Calculated properties

Within HSEsol, ordered NbReS$_{3.5}$Te$_{0.5}$ (Pm, #6) is found to have a computed min. direct gap of 1.610 eV.
Within DD-PBE0, CO$_2$ (carbon dioxide) (R$\bar{3}$m, #166) (at 0.5 GPa) is found to have a computed min. direct gap of 12.76 eV.
Within DFT (r2SCAN), B-Ta2O5 (C2/c) is found to have a computed min. direct gap of 3.792 eV. When Ta2O5 (Amm2) is measured, the band gap is 4.0 eV (powder, diffuse reflectance).
scheelite-type calcium tungstate (+3% uniaxial strain along [001], other dimensions held) was studied in DFT (r2SCAN), where its computed min. direct gap equals 4.517 eV.
Within hybrid DFT (HSE06), Ba$_2$SrLu$_4$O$_9$ (R32, #155) (at 10 GPa) is found to have a computed min. direct gap of 4.841 eV.
Within LAK, InAl$_2$B$_2$Sb$_4$As (Imm2, #44) is found to have a computed min. direct gap of 0.918 eV.
Ti2SnPtS8 (P3m1) (-2.4% biaxial strain in the (0001) plane) was studied in evGW0@r²SCAN, where its computed min. direct gap equals 1.652 eV.
AlB2As3 (P63mc) was studied in HSEsol, where its computed min. direct gap equals 1.266 eV.
Within HLE16, CH$_7$N$_7$O$_4$ (Pc, #7) (+2.4% biaxial strain in the (001) plane) is found to have a computed min. direct gap of 2.524 eV.
TiRuRhAl (F$\bar{4}$3m, #216) (-2.4% biaxial strain in the (110) plane) was studied in hybrid DFT (HSE06) (remark: doubtful), where its computed min. direct gap equals 0.331 eV.
RbInMo$_2$O$_8$ (rubidium indium molybdate) (P$\bar{3}$m1, #164) was studied in r²SCAN-L, where its computed min. direct gap equals 4.375 eV.
NbCoSi (F$\bar{4}$3m, #216) (on the lattice of MoCoSi) was studied in WC, where its computed min. direct gap equals 1.095 eV.
Within hybrid DFT (HSE06), inverse perovskite Sr$_3$SnO is found to have a computed min. direct gap of 0.225 eV.
Within HISS+SOC, C4H12F4O2S2Sn2 (P-1) (at 1.5 GPa) is found to have a computed min. direct gap of 5.863 eV.
MgC$_2$ (magnesium acetylide) (P4$_2$/mnm, #136) (+1.5% biaxial strain in the (110) plane) was studied in r²SCAN50, where its computed min. direct gap equals 6.669 eV.
SrRhO$_6$Br (P312, #149) was studied in DFT-PBEsol, where its computed min. direct gap equals 0.630 eV.